Calculated properties

PBE0 predicts that chalcopyrite ZnGeN2 has a calculated lowest direct band-gap energy E_dir of 3.694 eV. Measurements on ZnGeN2 (beta-NaFeO2-type orthorhombic, Pna21) find a band gap of 3.4 eV (powder, UV-vis diffuse reflectance).

vdW-DF predicts that RbTlPdF3Br (Pm) has a calculated lowest direct band-gap energy E_dir of 1.051 eV.

HSE06 gives BaZrN2 (P4/nmm) a calculated lowest direct band-gap energy E_dir of 2.048 eV. When it is measured, the smallest direct gap is 1.99 eV (298 K, diffuse reflectance).

GW (G₀W₀@PBE) predicts that MgSnO3 (R-3c) has a calculated lowest direct band-gap energy E_dir of 3.883 eV.

HSE06 gives GaBAs2 (R3m) (-0.5% biaxial strain in the (10-10) plane) a calculated lowest direct band-gap energy E_dir of 1.083 eV.

LDA predicts that cubic perovskite KZnF3 has a calculated lowest direct band-gap energy E_dir of 5.390 eV.

LC-ωPBE gives SnHfSi2O7 (C2) a calculated lowest direct band-gap energy E_dir of 9.030 eV.

PBEsol gives YRhTe (F-43m) a calculated lowest direct band-gap energy E_dir of 0.331 eV.

r2SCAN+D3(BJ) predicts that C6N4 (P21/c) has a calculated lowest direct band-gap energy E_dir of 2.338 eV.

mBEEF predicts that Ga2AsSb (Cm) (uniaxial strain ∥ [100]: +1.5%) has a calculated lowest direct band-gap energy E_dir of 0.151 eV. Measurements on unstrained GaAs0.5Sb0.5 (alloy, F-43m) find a band gap of 0.81 eV.

HSE06 predicts that Ba3PtO4 (I4/mmm) (+1% biaxial strain in the (001) plane) has a calculated lowest direct band-gap energy E_dir of 3.091 eV, a strain-induced change in total energy of 3.459 meV atom⁻¹ and a mean biaxial stress (tension positive) of 2.997 GPa.

HSE06 predicts that CsNaPdH2 (I4mm) (+1.5% biaxial strain in the (001) plane) has a calculated lowest direct band-gap energy E_dir of 1.638 eV.

HSE06 gives TlAsS2 (R3m) a calculated lowest direct band-gap energy E_dir of 1.542 eV. Measurements on TlAsS2 (lorandite, P21/c) find a band gap of 1.8 eV.

OFR2 gives ScGa4AlN6 (P3m1) a calculated lowest direct band-gap energy E_dir of 2.011 eV.

rMGGAC predicts that Cs2H2SSe (Pm) (lattice fixed to that of Rb2H2SSe) has a calculated lowest direct band-gap energy E_dir of 3.841 eV.

r2SCANh predicts that SnSi5 (I-4m2) (uniaxial strain ∥ [110]: +1.2%) has a calculated lowest direct band-gap energy E_dir of 0.909 eV.

r2SCAN+SOC gives Fr2AsCl5 (I4mm) (+1.5% biaxial strain in the (001) plane, other dimensions held) a calculated lowest direct band-gap energy E_dir of 3.692 eV.

PBEsol predicts that Ba2La2AgAuSe2Te4 (Amm2) (lattice fixed to that of Ba2Y2AgAuSe2Te4) has a calculated lowest direct band-gap energy E_dir of 1.009 eV.

B1WC gives SrCu2O2 (I41/amd) (uniaxial strain ∥ [001]: -2%) a calculated lowest direct band-gap energy E_dir of 3.141 eV. Measurements on unstrained SrCu2O2 (tetragonal, I41/amd) find an optical gap of 3.3 eV (direct, approximate).

r2SCAN+rVV10 gives Ba2LaNbO6 (R-3) (+1.6% biaxial strain in the (0001) plane) a calculated lowest direct band-gap energy E_dir of 3.655 eV.

DD-r2SCANH gives Al2BP3 (Imm2) (+0.75% biaxial strain in the (001) plane) a calculated lowest direct band-gap energy E_dir of 1.988 eV.

HSE06 predicts that Al5P4Sb (R3m) (+1% biaxial strain in the (0001) plane) has a calculated lowest direct band-gap energy E_dir of 1.362 eV.

r²SCAN gives LuCuO2 (R-3m) (under biaxial strain of +1% in the (10-10) plane) a calculated lowest direct band-gap energy E_dir of 2.989 eV.

PBEsol predicts that Sr3ZnO4 (Cmmm) has a calculated lowest direct band-gap energy E_dir of 1.886 eV.

mTASK predicts that Mg2Cd3S5 (Imm2) (under biaxial strain of +1% in the (100) plane) has a calculated lowest direct band-gap energy E_dir of 3.640 eV.

LDA+U gives AuLiF6 (R-3) (lattice fixed to that of AuAgF6) a calculated lowest direct band-gap energy E_dir of 1.970 eV.

PBEsol gives Pb5S4Se (R-3m) a calculated lowest direct band-gap energy E_dir of 0.183 eV.

r²SCAN gives SnAs2Te4 (R-3m) a calculated lowest direct band-gap energy E_dir of 0.278 eV.

SOGGA gives InAl3Se4 (P63mc) a calculated lowest direct band-gap energy E_dir of 1.422 eV.

DD-r2SCANH predicts that KHCl2 (R-3m) has a calculated lowest direct band-gap energy E_dir of 9.220 eV.

HSE12s gives GeBiTe3 (R-3) a calculated lowest direct band-gap energy E_dir of 0.492 eV.

revPBE0 gives HgCdSeTe (I212121) a calculated lowest direct band-gap energy E_dir of 1.212 eV.